Fe2CoPt3Ni2 (space group R3m) was studied in EAM (force field), where its volume equals 12.5 Å³ per atom.
tetragonal Bi1 Co2 Ga1 Nb2 (space group I-42d) was studied in r2SCAN+rVV10, where its volume equals 16.8 Å³ per atom.
CS2 (space group P42/mnm) was studied in r2SCAN+rVV10, where its volume equals 26.1 Å³ per atom.
monoclinic Pt2 Se6 Ti1 (space group C2/m) was studied in r2SCAN+D3(BJ), where its volume equals 22.2 Å³ per atom.
Within PBEsol, hexagonal P1 Sn1 Ti2 (space group P63/mmc) is found to have a volume of 17.5 Å³ per atom.
trigonal Bi1 Cl6 Mg1 Rb1 (space group P312) (pressurized to 4.5 GPa) was studied in r2SCAN, where its volume equals 26.6 Å³ per atom.
rhombohedral Al2 As1 Ga3 P4 (space group R3m) was studied in MS1, where its volume equals 21.0 Å³ per atom.
rhombohedral N1 Y5 (space group R-3m) was studied in PET-OMAD-S (machine-learned potential), where its volume equals 25.4 Å³ per atom.
Within PET-OMat-S+D3(BJ) (machine-learned potential), monoclinic Al1 Cl6 Y1 (space group C2) (-1% isotropic strain within the (001) plane) is found to have a volume of 25.5 Å³ per atom.
orthorhombic Mo2 Re1 Te8 V1 (space group Imm2) (+2% isotropic strain within the (010) plane) was studied in r2SCAN+rVV10, where its volume equals 26.3 Å³ per atom.
Within PBEsol, Ca2AuCu4As3 (space group P-4m2) (+2.4% biaxial strain in the (001) plane) is found to have a volume of 17.8 Å³ per atom.
monoclinic Ag2 O4 Si1 Zn1 (space group Pc) (+1.5% isotropic strain within the (010) plane) was studied in PET-OMAD-S (machine-learned potential), where its volume equals 12.9 Å³ per atom. In experiments on unstrained Ag2 O4 Si1 Zn1 (Pc), the volume is 12.98 Å³/atom (diffraction).
Within r2SCAN, NaCrSe2 (space group P-3m1) is found to have a volume of 20.8 Å³ per atom. In experiments on NaCrSe2 (R-3m), the volume is 20.50 Å³/atom (300 K, diffraction).
Within rev-vdW-DF2, RuO4 (space group C2/c) (at 2 GPa) is found to have a volume of 13.7 Å³ per atom.
orthorhombic Co1 Ge1 Ti1 (space group Pnma) was studied in PBEsol, where its volume equals 13.4 Å³ per atom.
Within r2SCAN, monoclinic As3 Ga1 In3 P1 (space group Cm) is found to have a volume of 26.3 Å³ per atom.